Simulation summary

We ran MACE-MPA-0 (machine-learned potential) on ordered Zr0.25Hf0.75O2 [#10] and found that its bulk modulus is 205 GPa. When RbLiAu2 [P4/mmm] (at 8 GPa) is calculated with GGA-PBEsol, the density of states within about 0.2 eV of the Fermi level is 0.237 states/eV per atom. When M'-gadolinium tantalate (+3% equibiaxial strain in (001)) is calculated with GGA-PBEsol, the longest distance from O to its first shell of neighbours is 2.003 Å and the strain normal to the (001) plane is -2.061 %. We ran GGA-PBEsol on Sr2TiNbO6 [P4/mmm] and found that its density of states within about 0.2 eV of the Fermi level is 0.191 states/eV per atom. When VBN2 [#187] is calculated with DFT-LDA (remark: not the ground state; doubtful: it relaxed to a cell whose proportions differ from the given one's by over 8%), the net moment is 0.00 μB per atom. We ran LAK on PtTl4 [Im-3m] (at 2 GPa) and found that its calculated band gap is 0.00 eV. When BaSr2Ti3O9 (barium strontium titanium oxide) [#65] (+2% biaxial (001) strain at constant perpendicular cell length) is calculated with MACE-MPA-0 (machine-learned potential), the energy relative to the unstrained cell is 12.07 meV/atom and the mean in-plane stress, positive in tension is 7.298 GPa. When cobalt triphosphide skutterudite (-0.75% equibiaxial strain in (111)) is calculated with GGA-PBE, the energy relative to the unstrained cell is 1.992 meV/atom and the mean in-plane stress, positive in tension is -2.685 GPa. When ordered W0.5Mo0.5Ni [#25] is calculated with LAK, the volume is 13.5 Å³ per atom. When ordered Nb0.5Ta0.5TiGe2 [#47] (pressurized to 16 GPa) is calculated with GGA-PBEsol, the volume is 14.6 Å³ per atom. We ran DFT-LDA on an ultrathin sheet of molybdenum ditelluride (both in-plane lattice constants changed by +1.5%) (remark: doubtful) and found that its density of states within about 0.2 eV of the Fermi level is 0.215 states/eV per atom. Measurements on CuGaSe2 (I-42d) at ambient pressure find a volume of 21.76 Å³/atom (293 K, diffraction). When chalcopyrite copper gallium selenide (pressurized to 2 GPa) is calculated with SevenNet-0 (machine-learned potential), the volume is 21.9 Å³ per atom. We ran GGA-PBE on vanadium dioxide [#14] (fixed ZrO2 cell) and found that its net moment is 0.33 μB per atom. When K4Sb2O5 [#38] (uniaxially strained by -1.2% along [001]) is calculated with PW91, the calculated band gap is 0.00 eV. When intermetallic AlCoPtNi [#47] (uniaxially strained by +2% along [001]) is calculated with EAM (force field), the volume is 13.0 Å³ per atom. When an ultrathin sheet of ordered Hf0.5Zr0.5Se2 is calculated with r²SCAN, the electron affinity is 5.10 eV.